Calculated properties

With HSE, we obtain for Rb2ZnF4 (I4/mmm) (on the lattice of Rb2CdF4) a calculated direct band gap of 7.303 eV.
With HSE, we obtain for Al2 As3 In6 N5 (Cm) an average DOS within approximately ±0.4 eV of the Fermi level of 0.056 states/eV per atom.
With rVV10, we obtain for C2 Fe1 N2 S2 (P-1) a largest local spin magnetic moment μ_spin of 1.648 μB. Experimentally, C2 Fe1 N2 S2 (C2/m) has an ordered moment of 4.95 μB (for Fe, 10 K, neutron powder diffraction).
Calculations on ordered Ag2PbSTe1.5Se0.5 (P1) with AM05 yield a calculated electronic band gap of 0.00 eV.
With r²SCAN, we obtain for Mo5 Ta2 Ti1 (I4/mmm) an intrinsic resistivity at 300 K of 6.5 μΩ·cm.
With GGA-PBEsol, we obtain for Ba1 F6 W1 (Fm-3m) (-1% uniaxial strain along [001]) a lowest Γ-point phonon frequency excluding acoustic modes (imaginary reported as negative) of -37.59 1/cm.
Calculations on Hf1 N2 Nb1 (P-6m2) (3 + 3 superlattice) with GGA-PBEsol yield a ρab (phonon-limited, 300 K) of 45.25 μΩ·cm, a c-axis ρe-ph at 300 K of 47.31 μΩ·cm, an electron-phonon coupling strength λ of 0.328 and a 300 K electron mean free path of 6.590 nm.
With GGA-PBEsol, we obtain for Mg2Si (Fm-3m) (+2% biaxial strain in the (111) plane, other dimensions held) a strain energy per atom of 7.183 meV atom⁻¹ and an average in-plane stress (tensile positive) of 2.616 GPa.
With GGA-PBEsol, we obtain for Ca1 Ir1 Rh1 (Imma) an average DOS within approximately ±0.2 eV of the Fermi level of 0.950 states/eV per atom, a G_VRH of 65.60 GPa, an aggregate Young's modulus Y (VRH) of 173.5 GPa, an intraband plasma frequency ωp (isotropic average) of 4.066 eV, a bulk resistivity × MFP, directional mean of 12.56 10⁻¹⁶ Ω m² and a Poisson's ratio (Voigt–Reuss–Hill average) of 0.323.
Calculations on HfZrRu2Sb2 (P-4m2) (+1.2% uniaxial strain along [110]) with MACE-MPA-0 (machine-learned potential) yield a cell volume per atom of 21.2 Å3/atom.
With vdW-DF2, we obtain for NiNbP2 (P63/mmc) (on the lattice of NiMoP2) an average DOS within approximately ±0.2 eV of the Fermi level of 0.462 states/eV per atom.
Calculations on Ge2 Se6 Te1 (C2/m) with r²SCAN yield an average DOS within approximately ±0.2 eV of the Fermi level of 0.147 states/eV per atom.
With rVV10, we obtain for I3F (Cmc21) a cell volume per atom of 35.5 Å3/atom.
Calculations on B2 Ca1 Ru3 (P6/mmm) with r²SCAN yield a (ρλ)_c of 4.529 10⁻¹⁶ Ω m².
Calculations on Ba2 C2 Te1 (C2/m) with r2SCAN+D3(BJ)-ATM yield an electron band mass of 0.48 m0.
With WC, we obtain for As1 Pd1 Sc1 (F-43m) (remark: without LO-TO splitting) a highest optical phonon frequency at Γ of 235 1/cm.
Calculations on ZrSi4C5 (I-4) with GGA-PBEsol yield an E_form of -0.11 eV/atom.
Calculations on Lu3Ag2Al (P-3m1) with r²SCAN yield a density ρ of 9.624 g/cm3, a mean nearest-neighbor separation of 3.014 Å, a cell parameter a of 4.993 Å, a c-axis lattice parameter of 6.135 Å and an avg. NN distance at the Lu site (14 neighbors) of 3.265 Å.
Calculations on Ag1 Cd1 Cu1 S1 Se3 Sn1 (P1) with HSE yield an electron band mass of 0.10 m0.
With LDA, we obtain for As1 Au1 Sn1 (R3m) a calculated direct band gap of 0.683 eV.
Calculations on Ag1 Al1 S2 (P6_3/mmc) with GGA-PBEsol yield a lowest Γ-point phonon frequency excluding acoustic modes (imaginary reported as negative) of 18.33 1/cm, a ⟨ε∞⟩ of 7.322, an orientationally averaged refractive index in the long-wavelength limit of 2.706 and a linear birefringence (e-ray index minus o-ray index) of 0.254. Experimentally, Ag1 Al1 S2 (chalcopyrite, I-42d) has a refractive index of 2.3.
With PET-OMAD-S (machine-learned potential), we obtain for Al1 Au2 Ba1 Ca1 (I-4m2) a B0 of 52 GPa.
Calculations on As1 In1 S4 (I-4) with GGA-PBEsol yield a static εr of 10.4.
With LDA, we obtain for RaAs2O6 (P-31m) an electron band mass of 0.39 m0.